## TaAlCo3Cu (R3m)
RPA@PBEsol results
remark: doubtful: it includes the strain energy of another functional's geometry
ΔE_f: -0.09 eV/atom

## chalcopyrite ZnGeAs2 (I-42d), under 0.5 GPa pressure
hybrid DFT (HSE06) results
calculated E_g: 1.07 eV
expt.: ZnGeAs2 (I-42d) at ambient pressure: band gap = 1.15 eV